Computed values

Task: estimate the DFT-r2SCAN result for HfMo5CN5 (P3m1) (ε_biax = -1.5% in the (11-20) plane).
Answer: volume 10.2 Å³/atom

Task: estimate the DFT-PBEsol result for MgZnBi4O12 (Pm) (+0.8% biaxial strain in the (001) plane).
Answer: energy relative to the unstrained cell 1.077 meV/atom and mean in-plane stress, positive in tension 1.562 GPa

Task: estimate the MACE-MPA-0 (machine-learned potential) result for Hf3Si3N8 (P-6).
Answer: lowest optical phonon at the zone centre (negative if imaginary) -151.1 cm⁻¹

Q: What does r²SCAN+rVV10 give for MgTi2O5 (Cmc21)?
A: The calculated band gap is 3.21 eV.
Experiment gives MgTi2O5 (alloy, Cmcm) a band gap of 3.4 eV.

Q: What does MACE-MPA-0+D3(BJ) (machine-learned potential) give for ordered Mg0.75Zn0.25O (P4/mmm) (at a pressure of 5 GPa)?
A: The volume is 9.2 Å³/atom.

Q: What does DFT-PBE give for cubic GaN?
A: The energy relative to the wurtzite structure is 5.34 meV/atom.

Task: estimate the DFT-HSE06 result for BaSrHf2O6 (Imm2) (in the unit cell of BaSrTi2O6).
Answer: calculated band gap 5.81 eV

Q: What does SevenNet-0 (machine-learned potential) give for In2GaAlO6 (Cm) (remark: without LO-TO splitting)?
A: The highest zone-center phonon frequency is 689 cm-1.

Q: What does DFT-PBEsol give for Li2CdPb (Fm-3m) (in the unit cell of Li2CdSb)?
A: The mean distance to the nearest neighbour is 2.901 Å and the mean distance from the Pb site to its 8 nearest neighbours is 2.901 Å.

Task: estimate the DFT-r2SCAN result for Li2HgSiTe4 (I-42m).
Answer: formation energy -0.54 eV/atom

Q: What does PBE0 give for TiO2 (P42/nmc) (on the lattice of HfO2)?
A: The calculated smallest direct gap is 4.347 eV.
In experiments on unstrained TiO2 (anatase, I41/amd), the smallest direct gap is 3.5 eV.

Task: estimate the DFT-PBE result for rock-salt TiC (Fm-3m).
Answer: density 4.892 g/cm³, mean distance to the nearest neighbour 2.166 Å, lattice constant a 4.332 Å and mean distance from the Ti site to its 6 nearest neighbours 2.166 Å
As measured, it has a density of 4.9 g/cm³ (cubic) and a = 4.319 Å (NaCl type).

Task: estimate the AM05 result for GeTiO4 (P312) (-1% biaxial strain in the (0001) plane) (remark: doubtful).
Answer: hole mass (harmonic mean over directions) 2.453 m_e

Task: estimate the DFT-PBE result for MgZn2Te3 (Imm2) ((001) in-plane biaxial strain of +3%, no out-of-plane cell relaxation).
Answer: hole mass (harmonic mean over directions) 0.236 m_e

Q: What does DFT-r2SCAN give for TiW2 (Fmmm)?
A: The density of states within about 0.2 eV of the Fermi level is 0.920 states/eV per atom and the mean Fermi velocity is 4.680 10⁵ m/s.

Q: What does DFT-r2SCAN give for Ir2PtRuSi4 (Pm)?
A: The density of states within about 0.2 eV of the Fermi level is 0.226 states/eV per atom.

Task: estimate the DFT-PBEsol result for Nb3AsP2 (Cm) (Cm ordered phase, 25% dissimilar pairs).
Answer: volume 16.1 Å³/atom

Task: estimate the PBEsol+D3(BJ) result for Cs2SnAs2 (Ibam) (remark: doubtful: it includes the strain energy of another functional's geometry).
Answer: formation energy -0.44 eV/atom

Task: estimate the GW (G0W0 from PBEsol) result for CuAlC2O6 (R-3).
Answer: calculated band gap 2.91 eV

Task: estimate the PBE0 result for AlBNAs (P-6m2) (in the unit cell of AlBNP).
Answer: calculated smallest direct gap 1.512 eV

Task: estimate the MACE-MPA-0 (machine-learned potential) result for NaTmO2 (I4_1/amd) (ε_biax = -3% in the (001) plane).
Answer: energy relative to the unstrained cell 18.23 meV/atom and mean in-plane stress, positive in tension -7.445 GPa

Task: estimate the DFT-r2SCAN result for VO2 (I4/m).
Answer: density of states within about 0.4 eV of the Fermi level 0.398 states/eV per atom, spin polarisation near the Fermi level 99.94 % and largest spin moment on one atom 0.844 μB

Task: estimate the DFT-PBE result for Au3InBi (P2/m) (remark: doubtful: the k-mesh, or the interpolation on it, may be too coarse).
Answer: density of states within about 0.2 eV of the Fermi level 0.325 states/eV per atom

Q: What does DFT-PBE give for AgSn2 (P6/mmm) (at a pressure of 4 GPa)?
A: The lattice constant a is 5.185 Å, the lattice constant c is 3.004 Å, the density is 8.197 g/cm³, the mean distance to the nearest neighbour is 2.997 Å, the shortest distance from Sn to its first shell of neighbours is 2.994 Å and the longest distance from Sn to its first shell of neighbours is 3.349 Å.

Task: estimate the DFT (LDA) result for rhombohedral Ni3Se2 (R32) (-1.5% biaxial strain in the (0001) plane, other dimensions held).
Answer: density of states within about 0.2 eV of the Fermi level 0.398 states/eV per atom, energy relative to the unstrained cell 6.902 meV/atom and mean in-plane stress, positive in tension -5.632 GPa

Q: What does DFT-PBE give for Ge3C (P3m1) (ε_biax = +0.8% in the (0001) plane) (remark: doubtful)?
A: The mean Fermi velocity is 4.263 10⁵ m/s.

Task: estimate the r²SCAN+rVV10 result for SbNbS4 (P-6m2) (remark: doubtful: it includes the strain energy of another functional's geometry).
Answer: formation energy -0.57 eV/atom

Task: estimate the BLYP result for CoRu (P6_3/mmc) (remark: doubtful).
Answer: mean Fermi velocity 3.030 10⁵ m/s

Task: estimate the PET-OMat-S (machine-learned potential) result for TaMnFe (Amm2).
Answer: lowest optical phonon at the zone centre (negative if imaginary) 69.38 cm⁻¹

Q: What does DFT-PBEsol give for a two-dimensional structure of MoS2 (in-plane strain: +1.5%, biaxial)?
A: The electron affinity is 4.43 eV.

Task: estimate the DFT-PBEsol result for Sr2RhO4 (I4/mmm) (at a pressure of 15 GPa).
Answer: net magnetic moment 0.03 μB/atom

Q: What does DFT-r2SCAN give for ordered InP0.375As0.625 (Pm) (Pm ordered phase, 50% dissimilar pairs)?
A: The volume is 27.4 Å³/atom.